Simulation summary

Q: What does PBEsol+DMFT give for a (001)-oriented surface of CoAgCu (space group C2/m, No. 12) (13.5 Å film)?
A: The maximum PM-phase persistent d-shell moment is 1.261 μB, the largest instantaneous d-shell magnetic moment is 1.725 μB and the ratio of the quasiparticle effective mass to the band mass is 3.614.

Task: estimate the r2SCAN result for Sc4NiCu3 (space group P4/mmm).
Answer: density of states within about 0.4 eV of the Fermi energy 0.704 states/eV per atom

In the lab, undoped SiO2 (phase not stated) shows a band gap of 9.0 eV (300 K).
Q: What does HSE06 give for Pd substituting for Si in α-cristobalite SiO2 (space group P41212) (1 in 8) (remark: doubtful)?
A: The theoretical largest energy gap near the Fermi level is 2.209 eV.

Task: estimate the r2SCAN+D3(BJ) result for Ti₃S₄Se₂ (space group P3m1, No. 156).
Answer: unit-cell edge length a 3.442 Å and unit-cell edge length c 17.50 Å

When CeSb (Fm-3m) is measured, the formation enthalpy is -253 kJ/mol (powder, 300 K, calorimetry).
Q: What does LDA give for B1 cerium antimonide (remark: doubtful: it includes the strain energy of another functional's geometry)?
A: The E_f is -0.92 eV/atom.

Q: What does r2SCAN+D3(BJ)-ATM+SOC give for Se at the Te position in WC-type zirconium monotelluride (1 in 18) (remark: doubtful: it includes the strain energy of another functional's geometry)?
A: The substitution energy E_sub is -0.76 eV.

Task: estimate the TM result for O at the N position (next to 4 Sc and 2 Zr) in Sc₃ZrN₄ (space group Cmmm, No. 65) (1 in 16).
Answer: density of states within about 0.4 eV of the Fermi energy 0.181 states/eV per atom

Task: estimate the DD-r2SCANH result for a neutral missing I atom (site 2 of 3) in ordered Na₀.₈Li₀.₂I (space group R3̄m, No. 166) (30-atom cell).
Answer: theoretical largest energy gap near the Fermi level 3.236 eV, theoretical energy separation between the highest filled and lowest empty states 1.407 eV, net spin magnetization integrated over the cell 1 μB and maximum local spin moment 0.023 μB

Task: estimate the HSE06 result for the (010) surface of Rb5H3Cl2 (space group C2/m) (4.3 Å film) (remark: doubtful: the cells may differ in a second way, such as a distortion that only some of them made, so their differences needn't come from the stated change).
Answer: theoretical direct gap Eg,dir 3.743 eV

Task: estimate the PET-OMat-S (machine-learned potential) result for CaPd2PAs (space group I4mm) (remark: without LO-TO splitting).
Answer: highest-frequency Γ mode without LO–TO splitting 327 cm⁻¹

Task: estimate the PBEsol result for Ba substituting for Sr in LiSrBi (space group Pnma) (1 in 8).
Answer: substitution energy E_sub 0.04 eV

Task: estimate the SevenNet-l3i5 (machine-learned potential) result for a neutral Ge vacancy (next to 2 Ge and 8 Mo) in Ti2Mo8Ge3Si3 (space group P1) (32-atom cell, from the pure elements).
Answer: defect formation enthalpy ΔHf 1.32 eV

Q: What does HSE06 give for a (001)-oriented surface of ScMnGe (space group P4/nmm, No. 129) (13.4 Å film)?
A: The magnetic moment is 1.26 μB/atom.

Task: estimate the PBEsol+DMFT result for Fe at the Ru position (site 4 of 4) in Ru₇Ir₃ (space group P6̄m2, No. 187) (14.3% Fe).
Answer: maximum PM-phase persistent d-shell moment 1.592 μB and largest instantaneous d-shell magnetic moment 2.383 μB

Q: What does r2SCAN give for a (110)-oriented surface of NbW₂Ge₂Si₄ (space group I4mm, No. 107) (6.9 Å film)?
A: The theoretical bandgap is 0.00 eV.

Q: What does MACE-MPA-0 (machine-learned potential) give for Cu₄ZnCoPb₂Se₈ (space group Amm2, No. 38)?
A: The V/N is 24.3 Å3/atom.

Task: estimate the MACE-MPA-0+D3(BJ) (machine-learned potential) result for ordered Sn₀.₅Ge₀.₂₅Si₀.₂₅O₂ (space group Imm2, No. 44).
Answer: isotropic shear modulus μ (Hill approximation) 91.51 GPa, Young's modulus (Voigt–Reuss–Hill average) 238.9 GPa, ν_VRH 0.306, longitudinal wave velocity of the polycrystalline aggregate 7.309 km/s, aggregate shear-wave velocity VS 3.867 km/s and θD from elastic constants 586.9 K

Task: estimate the PBEsol result for La₂Pt₃PdSn₂ (space group P3m1, No. 156).
Answer: density of states within about 0.4 eV of the Fermi energy 0.579 states/eV per atom

Q: What does HSE06 give for CoNiSn₄ (space group R3̄m, No. 166)?
A: The theoretical bandgap is 0.00 eV.

Q: What does HSE06 give for PtNiSi₂ (space group P2₁/m, No. 11)?
A: The theoretical bandgap is 0.00 eV.

Q: What does PBEsol give for ScNiF₅ (space group C2/c, No. 15) (remark: not the ground state)?
A: The maximum local spin moment is 1.687 μB.

Q: What does r2SCAN+rVV10 give for W₄Ni₉ (space group R3̄m, No. 166)?
A: The density of states within about 0.4 eV of the Fermi energy is 1.099 states/eV per atom.

Task: estimate the r2SCAN result for BaMgCdPAs (space group Cmc2₁, No. 36).
Answer: θD from elastic constants 243.0 K

Task: estimate the HSE06 result for a (112̄0)-oriented surface of Pt₂AgB (space group R3m, No. 160) (4.5 Å film) (remark: doubtful: it includes the strain energy of another functional's geometry).
Answer: surface formation energy 1.38 J m-2